Computed values

CrVO4-type iron orthovanadate, sheared by +2.25% between the [001] and [010] axes | revTPSS (remark: not the ground state) | net spin moment: 0.83 μB/atom
NiClI, freestanding sheet, strained +2.4% along both in-plane axes | DFT (PBE) (remark: doubtful) | net spin moment: 0.67 μB/atom
cubic MnRhLi2 (space group Fm-3m), external pressure of 3 GPa | LDA (VWN) | net spin moment: 1.11 μB/atom
monoclinic K2Hf4Cr2O13 (space group C2/m) | PBE+U | net spin moment: 0.19 μB/atom
Mo3ReS4Se4 (space group P3m1), -2.25% biaxial strain in the (0001) plane, other dimensions held | r2SCAN+rVV10 | net spin moment: 0.07 μB/atom
rhombohedral Ni7PbO12 (space group R-3) | DFT (r2SCAN) | net spin moment: 0.40 μB/atom
zircon gadolinium orthovanadate, +2% equibiaxial strain in (110) | LAK | net spin moment: 1.17 μB/atom
tetragonal LaMn2Ge2 (space group I4/mmm), -1.5% equibiaxial strain in (001) | DFT (PBE) | net spin moment: 0.81 μB/atom; vs lab value: LaMn2Ge2 (I4/mmm): net moment = 0.624 μB/atom (roughly, the net moment of a noncollinear order, at 10 K, by SQUID magnetometry, on a single crystal)
tetragonal Rh2Cu (space group I4/mcm), +1.5% equibiaxial strain in (100) | WC | net spin moment: 0.55 μB/atom
tetragonal CrMn2ScN (space group P4/mmm) | rSCAN | net spin moment: 0.79 μB/atom
hexagonal vanadium(II) selenide (space group P6_3/mmc) | WC (remark: not the ground state) | net spin moment: 1.11 μB/atom
TiNbO4 (space group R-3m), on the lattice of HfNbO4 | SCAN | net spin moment: 0.17 μB/atom
rhombohedral LaBi2FeO6 (space group R3) | LDA+U | net spin moment: 0.50 μB/atom
tetragonal Fe4Co (space group I4/mmm) | DFT (PBE) | net spin moment: 2.24 μB/atom
tetragonal Mn2PCl (space group P4mm), lattice parameters set to Mn2AsCl values | rev-vdW-DF2 | net spin moment: 0.00 μB/atom
BiFeO3 (space group R3m), at 12 GPa | DFT (PBEsol) (remark: doubtful) | net spin moment: 0.50 μB/atom; vs lab value: BiFeO3 (perovskite): saturation moment per atom = 0.01 μB (in a saturating field, 5 K, weak ferromagnetism of canted antiferromagnet, epitaxial film, SQUID magnetometry)
NiZnSSe (space group Cm) | DFT (PBE) | net spin moment: 0.00 μB/atom
InCrO3 (space group R3c), +2% biaxial strain in the (11-20) plane, other dimensions held | DFT (LDA) | net spin moment: 0.60 μB/atom
trigonal K2Ni2Si2O7 (space group P-31m) | DFT (r2SCAN) | net spin moment: 0.00 μB/atom
orthorhombic Fe2PtPd (space group Cmmm) | DFT (r2SCAN) | net spin moment: 1.73 μB/atom
monoclinic CrTaTe4 (space group P2/m), uniaxial strain ε = +2% along [010] | rev-vdW-DF2 | net spin moment: 0.43 μB/atom
monoclinic RuCo (space group Pm) | DFT (LDA) | net spin moment: 0.31 μB/atom
Mn2FeTe3 (space group R32), -2.25% biaxial strain in the (0001) plane | DFT (PBE) | net spin moment: 1.57 μB/atom
NaCrV2O7 (space group P2/c) | DFT (r2SCAN) | net spin moment: 0.27 μB/atom